Simulation summary

PBE+D3(BJ) gives a nanosheet of PtSeTe (two layers, turned 180°, Te over Se) an interlayer binding energy of the bilayer of 0.287 J m-2. r²SCAN+rVV10 predicts that a nanosheet of WSSe (two layers, parallel, Se over W) (remark: doubtful) has an ionization potential of 5.90 eV. PBE+D3(BJ) gives Cd₄Zn₂Se₃S₃ in Pm, #6 (1 + 1 superlattice) (remark: doubtful: it includes the strain energy of another functional's geometry) a formation energy from the elements of -0.63 eV/atom. r2SCAN predicts that a sheet of TiSe2 (two layers, parallel, Se over Se) has a calculated band gap of 0.00 eV. LDA predicts that ordered Zn₀.₂₅Cd₀.₂₅Hg₀.₅S₀.₅Te₀.₅ in P3m1, #156 (2 + 2 superlattice) has a calculated density of 6.858 g/cm3, an average nearest-neighbor distance of 2.501 Å, a cell length a of 4.243 Å, a unit-cell parameter c of 27.90 Å, a mean Cd–neighbor distance (4 nearest neighbors) of 2.662 Å and a mean Zn–neighbor distance (4 nearest neighbors) of 2.526 Å. LDA gives a sheet of WS2 (two layers, parallel, S over S) an ionization potential of 5.81 eV. PBE+D3 gives a nanosheet of InSe (two layers, parallel, Se over Se) an electron affinity (EA) of 4.59 eV. PBE predicts that Ta3Ti in Cmmm has a formation energy from the elements of 0.04 eV/atom. PET-OMat-S (machine-learned potential) gives ordered Al₀.₂₅In₀.₂₅Ga₀.₅Sb in P222₁, #17 (2 + 2 superlattice) a volume per atom of 25.1 Å³/atom. PBE+D3(BJ) predicts that a nanosheet of Pt₃Se₄Te₂ (two layers, turned 180°, Se over Te) (remark: doubtful) has a workfunction of 5.18 eV. PBE predicts that ScNbO₄ in Cmmm, #65 has a direction-averaged hole mass mh (harmonic mean) of 2.194 m_e. r²SCAN+rVV10 gives PdSnTe₂ in P2₁/m, #11 a density of states within about 0.4 eV of the Fermi energy of 0.402 states/eV per atom. Measurements on YTaO4 (P2/c) find a formation enthalpy of -2067 kJ/mol (M' monoclinic, powder, 298 K, oxide melt solution calorimetry with literature oxide enthalpies). SCAN gives M'-YTaO4 in P2/c (remark: doubtful: it includes the strain energy of another functional's geometry) a formation energy from the elements of -3.62 eV/atom. r2SCAN gives ordered GaAs₀.₅P₀.₅ in P4̄m2, #115 (2 + 2 superlattice) a volume per atom of 21.5 Å³/atom. MS2 predicts that ordered TaGe₀.₂₅Si₁.₇₅ in Imm2, #44 has a density of states within about 0.4 eV of the Fermi energy of 0.279 states/eV per atom. PBEsol gives Mg3O2S in P-3m1 (remark: doubtful) a direction-averaged hole mass mh (harmonic mean) of 0.483 m_e. MACE-MPA-0 (machine-learned potential) predicts that ordered CdS₀.₂₅Se₀.₅Te₀.₂₅ in Pmmm, #47 has a θD from elastic constants of 215.4 K. LDA predicts that Ru₂Cu in P3̄m1, #164 has a density of states within about 0.4 eV of the Fermi energy of 1.025 states/eV per atom. PBE gives HfZrNbN3 in P3m1 a volume per atom of 11.6 Å³/atom. PBEsol predicts that TaNb₃BiAsP₂ in Pmm2, #25 (1 + 1 superlattice) has a mean Bi–neighbor distance (6 nearest neighbors) of 2.804 Å. PW91 predicts that NbMoNi6 in P21/m (2 + 2 superlattice) has a volume per atom of 12.1 Å³/atom. PBE+D3(BJ) gives a nanosheet of YInCl₂ (two layers, turned 180°, Cl over Y) a cell length a of 3.613 Å, an average nearest-neighbor distance of 2.744 Å, a geometric thickness (center to center of the outermost atoms) of 15.04 Å and a center-to-center interlayer distance of 9.002 Å. vdW-DF2 predicts that Sc₂In in P6₃/mmc, #194 (remark: doubtful) has a density of states within about 0.4 eV of the Fermi energy of 1.188 states/eV per atom. PBEsol predicts that BAlSbAs in Pm (3 + 3 superlattice) has a calculated density of 4.749 g/cm3, an average nearest-neighbor distance of 2.257 Å, a cell length a of 6.504 Å, a unit-cell parameter b of 11.50 Å, a unit-cell parameter c of 6.576 Å and a ∠(a, c) of the conventional cell of 90.03 °.